Computed values

Hf6Ni7Ga16 (Fm-3m) | DFT-PBE | mean atomic volume: 15 Å^3/atom
Ta2Si3C5 (R3m) | DFT-PBE | density: 6.978 g cm⁻³ | average nearest-neighbor distance: 1.954 Å | unit cell dimension a: 3.205 Å | lattice constant c: 40.61 Å | average Ta-site bond length (4 nearest neighbors): 2.073 Å
triiron aluminide (Fe3Al) (Fm-3m), at 10 GPa | PET-OMat-S (machine-learned potential) | mean atomic volume: 11 Å^3/atom
Cu2GaAlO4 (P-3m1), (10-10) biaxial strain, ε = +3.6% | LDA+U | strain energy: 35.31 meV per atom | ⟨σ∥⟩ (tension positive): 14.48 GPa
LiNbSe3 (C2) | DFT (r2SCAN) | average DOS within approximately ±0.4 eV of the Fermi level: 0.306 states/eV per atom | E − E(C2/m ordering): 54.16 meV per atom
zinc-blende InP (F-43m) | GFN1-xTB (tight binding) | Hill shear modulus: 25.82 GPa | Young's modulus (Voigt–Reuss–Hill average): 68.76 GPa | elastic constant C11: 91.21 GPa | elastic constant C12: 56.41 GPa | elastic constant C44: 33.65 GPa | Poisson's ratio (Voigt–Reuss–Hill average): 0.332 [observed: shear modulus 34 GPa, Young's modulus 92 GPa (zincblende, single crystal, 300 K, any direction within (111) plane, derived from measured elastic constants, ultrasound velocity), C11 102.2 GPa (zinc blende, 300 K), C12 57.6 GPa (cubic ZnS structure), C44 46 GPa, Poisson's ratio 0.36]
TaNb5N6 (P-6m2) | MACE-MPA-0 (machine-learned potential) | elastic constant C44: 173.6 GPa
Hg2AsI (R3m) | r2SCAN+D3(BJ) | average DOS within approximately ±0.2 eV of the Fermi level: 0.065 states/eV per atom
AlBP2 (P3m1), (0001) biaxial strain, ε = +1% | DFT-PBE | conduction-band effective mass: 0.42 m0
Sr3Sb4 (Fdd2) | r2SCAN+rVV10 | harmonic average of the effective mass of holes over crystal directions: 0.760 m0
In2PAs (P-4m2) | DFT (r2SCAN) | mean atomic volume: 27 Å^3/atom
Cs2WTlF6 (Fm-3m) | PET-MAD-S 1.6 (machine-learned potential) | lowest zone-center optical phonon frequency (negative if imaginary): -56.51 1/cm